Computed values

IrGe4 in P3_121
functional: DFT (PBEsol)
cell volume per atom: 17.3 A^3/atom

Ca4Bi2O in I4/mmm, +4.5% biaxial strain in the (100) plane
functional: PET-OMat-S (machine-learned potential)
cell volume per atom: 28.9 A^3/atom

ZrGa3 in I4/mmm
functional: hybrid DFT (HSE06)
cell volume per atom: 17.3 A^3/atom
lab value: volume 17.21 Å³/atom (diffraction)

WS2 in R-3m
functional: r2SCAN+D3(BJ)
cell volume per atom: 18.0 A^3/atom
lab value: WS2 (R3m): volume 17.74 Å³/atom (diffraction)

Nb3Co3Al2 in R32
functional: MACE-MPA-0 (machine-learned potential)
cell volume per atom: 14.5 A^3/atom

In5SbSe9 in P31m
functional: DFT (LDA)
cell volume per atom: 25.1 A^3/atom

Hf2O3 in C2/m
functional: PET-OMAD-S (machine-learned potential)
cell volume per atom: 12.5 A^3/atom

CeNi in Cmcm
functional: DFT (PBEsol)
cell volume per atom: 19.1 A^3/atom

Mo2IrO6 in P-3m1
functional: DFT (LDA)
remark: not the ground state
cell volume per atom: 9.6 A^3/atom

Cs2SiH6 in Fm-3m, uniaxial [001] strain of -1%
functional: MS2
cell volume per atom: 16.8 A^3/atom

HfPt3Se5Te3 in P3m1
functional: rev-vdW-DF2
cell volume per atom: 23.3 A^3/atom

Ti2PtSe6 in C2/m, at 6 GPa
functional: HSE06+D3(BJ)
cell volume per atom: 18.8 A^3/atom

TiMnRh2 in P4/mmm
functional: MACE-MPA-0 (machine-learned potential)
remark: not the ground state
cell volume per atom: 14.4 A^3/atom

hexagonal WSi2, uniaxial [1-100] strain of +0.8%
functional: PET-MAD-S 1.6 (machine-learned potential)
cell volume per atom: 13.3 A^3/atom
lab value: unstrained WSi2 (I4/mmm): volume 13.48 Å³/atom (diffraction)

Fe3Sn4 in C2/m
functional: PET-OMat-S (machine-learned potential)
cell volume per atom: 18.8 A^3/atom

Ni2MnFe in Pmm2
functional: DFT (PBEsol)
cell volume per atom: 10.7 A^3/atom

post-perovskite CaPtO3
functional: MACE-MPA-0 (machine-learned potential)
cell volume per atom: 11.8 A^3/atom
lab value: volume 11.40 Å³/atom (diffraction)

Rb3KBe2Pb2 in Pm
functional: DFT (PBEsol)
cell volume per atom: 35.5 A^3/atom

CoTl2 in Fddd
functional: MACE-MPA-0 (machine-learned potential)
cell volume per atom: 20.7 A^3/atom

HgPb4SSe4 in R3m
functional: DFT (PBEsol)
cell volume per atom: 34.8 A^3/atom

Ca2Ni2O5 in P4/mmm, +3.6% biaxial strain in the (110) plane
functional: hybrid DFT (HSE06)
cell volume per atom: 11.5 A^3/atom

TaAlRu in Pmma
functional: hybrid DFT (HSE06)
cell volume per atom: 15.4 A^3/atom

Ti5Mg2 in C2/m, uniaxial [010] strain of +2.25%
functional: DFT (PBEsol)
cell volume per atom: 17.6 A^3/atom

RbLi2AsCl6 in R-3
functional: DFT (r2SCAN)
cell volume per atom: 27.4 A^3/atom

BiAlPAs in Pmm2
functional: DFT (PBEsol)
cell volume per atom: 26.8 A^3/atom

ZrSnS2Te2 in P-3m1
functional: rev-vdW-DF2
cell volume per atom: 27.3 A^3/atom

CsCl-type TiRu, uniaxial [111] strain of -1.5%
functional: DFT (PBEsol)
cell volume per atom: 14.0 A^3/atom
lab value: unstrained TiRu (Pm-3m): volume 14.42 Å³/atom (diffraction)

NiAl3 in Pmmm, +0.8% isotropic strain within the (001) plane
functional: DFT (LDA)
cell volume per atom: 13.5 A^3/atom

β-MoGe2 in I4/mmm, +2.4% isotropic strain within the (100) plane
functional: SG4
cell volume per atom: 15.3 A^3/atom
lab value: unstrained MoGe2 (Pnma): volume 15.65 Å³/atom (diffraction)

V5Rh6Ni in Immm, -1% uniaxial strain along [100]
functional: PET-MAD-S 1.6 (machine-learned potential)
cell volume per atom: 13.2 A^3/atom

Rb2CuCrCl6 in P-3m1, magnetic configuration: parallel
functional: DFT (LDA)
cell volume per atom: 22.2 A^3/atom

trirutile-type MgTa2O6, uniaxial [110] strain of +1.5%
functional: hybrid DFT (HSE06)
cell volume per atom: 11.5 A^3/atom
lab value: unstrained MgTa2O6 (P42/mnm): volume 11.38 Å³/atom (diffraction)